First-principles data

crystal	space group	case	method	remark	result	measured
Cd₂Ru	P4/mmm	-	MACE-MPA-0 (machine-learned potential)	-	elastic constant C44 45.48 GPa; Poisson's ratio (Hill average) 0.317; longitudinal speed of sound in a polycrystal 3.789 km/s; transverse speed of sound in a polycrystal 1.963 km/s; elastic Debye temperature 232.5 K	-
MnCo3B2	Fmm2	-	PBEsol	-	Poisson's ratio (Hill average) 0.289; longitudinal speed of sound in a polycrystal 7.320 km/s; transverse speed of sound in a polycrystal 3.991 km/s; elastic Debye temperature 647.5 K	-
Mg₄N₂ClI	R3̄m	-	PET-OMat-S (machine-learned potential)	-	bulk modulus 75 GPa	-
AuBa₂N	R3m	-	PET-OMAD-S (machine-learned potential)	-	lowest optical phonon at the zone centre (negative if imaginary) 53.04 cm⁻¹	-
Sr₄AsBiO	I4mm	-	LDA	doubtful: it includes the strain energy of another functional's geometry	formation energy -1.70 eV per atom	-
Al₂KF₇	Cmmm	-	SevenNet-0+D3(BJ) (machine-learned potential)	-	formation energy -3.34 eV per atom	-
NaRbO	F4̄3m	-	HSE06+BSE	-	median energy of the optical transitions 4.777 eV	-
Mg2LiAg	Fm-3m	-	r2SCAN	-	electron-phonon coupling constant λ 0.257; electrons' mean free path at 300 K 21.45 nm	-
Al₃InP₂Sb₂	Cm	[010]–[001] shear strain: +2.25%	LDA	without LO-TO splitting	highest zone-center phonon frequency 394 cm⁻¹	-
AgCl3	R-3m	-	PBEsol	-	volume 25.4 Å³ per atom	-
rhombohedral perovskite NbKO₃	-	-	LDA	-	volume 12.4 Å³ per atom	NbKO3 (P4mm): volume = 12.98 Å³/atom (diffraction)
BiTl₂YS₄	P2/m	-	r2SCAN	-	mean distance from S to its 6 nearest neighbours 3.014 Å	-